{"compound": "rutile magnesium difluoride", "method": "HSE06@PBE", "calculated band gap [eV]": 9.5, "lab value": "band gap 12.4 eV (reflectance)"}
{"compound": "ordered Na0.5Li0.5H", "space_group": "P4/mmm", "method": "GW (G₀W₀@PBEsol)", "calculated band gap [eV]": 5.6}
{"compound": "Ba2SeSO6", "space_group": "Pm", "method": "GGA-PBEsol", "calculated band gap [eV]": 3.7}
{"compound": "Al6As2PSb3", "space_group": "Cm", "method": "HSE06@PBE", "calculated band gap [eV]": 1.1}
{"compound": "YTaO4", "space_group": "P21", "system": "(100) surface, 5.2 Å film", "method": "HSE06@PBE", "calculated band gap [eV]": 4.7, "lab value": "bulk YTaO4 (phase not stated): optical gap 5.0 eV (luminescence excitation spectrum)"}
{"compound": "Sn2GeSi3P6", "system": "isolated sheet", "method": "GLLB-SC", "calculated band gap [eV]": 2.4}
{"compound": "Sn3Ge3SeS2Te3", "space_group": "Cm", "method": "HSE06@PBE", "calculated band gap [eV]": 0.3}
{"compound": "Ga2AlAsSb2", "space_group": "P3m1", "system": "(11-20) surface, 4.3 Å film", "method": "vdW-DF-cx", "calculated band gap [eV]": 1.3}
{"compound": "CdI2-type magnesium diiodide", "space_group": "P-3m1", "system": "isolated sheet, 1 layer", "method": "PBE+D3(BJ)", "calculated band gap [eV]": 3.7}
{"compound": "(001) baddeleyite-type titanium(IV) oxide surface", "system": "7.5 Å film", "method": "HSE06+D3(BJ)-ATM", "calculated band gap [eV]": 4.4, "lab value": "bulk TiO2 (phase not stated): band gap 3.2 eV"}
{"compound": "ordered Ge0.9Sn0.1", "space_group": "Cm", "method": "HSE03", "calculated band gap [eV]": 0.0, "lab value": "Ge0.9Sn0.1 (alloy, Fd-3m): smallest direct gap 0.53 eV (film, 59 nm, 82 K, photovoltage spectroscopy)"}
{"compound": "Ga2AlN3", "space_group": "Fmm2", "method": "PBEsol0", "calculated band gap [eV]": 2.9, "lab value": "Ga2AlN3 (alloy, P63mc): band gap 4.09 eV (film, photoluminescence peak)"}
{"compound": "IrRu", "system": "film, in (0001) orientation,, about 9 Å thick ({0001} on the underlying hexagonal axes), with Rh for the outermost Ir", "method": "GGA-PBEsol", "calculated band gap [eV]": 0.0}
{"compound": "ordered Hf0.5Zr0.5SSe", "space_group": "Cm", "system": "isolated sheet, 1 layer", "method": "GLLB-SC", "calculated band gap [eV]": 1.4}
{"compound": "CdCl2-type cobalt dichloride", "system": "isolated sheet, 2 layers", "method": "r2SCAN+rVV10", "calculated band gap [eV]": 1.5, "lab value": "CoCl2 (R-3m): band gap 3.9 eV (film, 1 layer, scanning tunnelling spectroscopy at low temperature)"}
{"compound": "CdCl2", "space_group": "R-3m", "system": "sheet, 3 layers", "method": "HSE06@PBE", "calculated band gap [eV]": 5.0, "lab value": "bulk CdCl2 (R-3m): band gap 6.4 eV (single crystal, near-normal-incidence reflectance)"}
{"compound": "ordered Sn0.5Si0.5O2", "space_group": "C2", "method": "HSE06@PBE", "calculated band gap [eV]": 4.1}
{"compound": "sodium metatantalate (NaTaO3)", "space_group": "R3c", "method": "r²SCAN", "calculated band gap [eV]": 3.4, "lab value": "NaTaO3 (perovskite, Pnma): band gap 4.0 eV (powder, solid-state synthesis at 850 °C)"}
{"compound": "Ti2BiLiO6", "space_group": "R3", "method": "GGA-PBEsol", "calculated band gap [eV]": 2.7}
{"compound": "HfZrO4", "space_group": "Pmmn", "system": "(010) surface, 7.2 Å film", "method": "GGA-PBE", "calculated band gap [eV]": 3.6}
{"compound": "3R-molybdenum(IV) selenide", "system": "isolated sheet, 2 layers", "method": "r2SCAN+rVV10", "calculated band gap [eV]": 1.2, "lab value": "MoSe2 (R3m): optical gap 1.54 eV (nanostructure, 1 layer, photoluminescence)"}
{"compound": "HSnPO3", "space_group": "Cc", "method": "TPSS", "calculated band gap [eV]": 3.5}
{"compound": "Cu2ZnTiSe4", "space_group": "C2", "method": "GGA-PBEsol", "calculated band gap [eV]": 0.6}
{"compound": "TiSnS4", "space_group": "P2/m", "system": "sheet, 3 layers", "method": "PBE+D3(BJ)", "calculated band gap [eV]": 0.0}
{"compound": "WTi3C4", "space_group": "R-3m", "system": "(11-20) surface, 7.6 Å film", "method": "GGA-PBEsol", "calculated band gap [eV]": 0.0}
{"compound": "MnPbCl2I2", "space_group": "P2/m", "method": "HSE06", "remark": "doubtful: the step to a band edge, which was taken from another method's bands, may not hold here", "calculated band gap [eV]": 3.3}
{"compound": "(100) GeSiN2O surface", "space_group": "P2_1", "system": "9.6 Å film", "method": "HSE06@PBE", "calculated band gap [eV]": 4.4}
{"compound": "(110) CoMnBe2 surface", "space_group": "Fm-3m", "system": "3.7 Å film", "method": "GGA-PBE", "calculated band gap [eV]": 0.0}
{"compound": "AlIn2PSb2", "space_group": "P3m1", "method": "GGA-PBEsol", "calculated band gap [eV]": 0.0}
{"compound": "AgCdSb3", "space_group": "I4mm", "system": "sheet, 3 layers", "method": "LDA", "calculated band gap [eV]": 0.0}
{"compound": "(110) 3C-carborundum surface", "system": "13.9 Å film, hydrogen-capped", "method": "HSE06@PBE", "calculated band gap [eV]": 2.6, "lab value": "bulk SiC (F-43m): band gap 2.3 eV"}
{"compound": "Hg3B2O6", "space_group": "R-3c", "method": "HSE06@PBE", "calculated band gap [eV]": 3.7}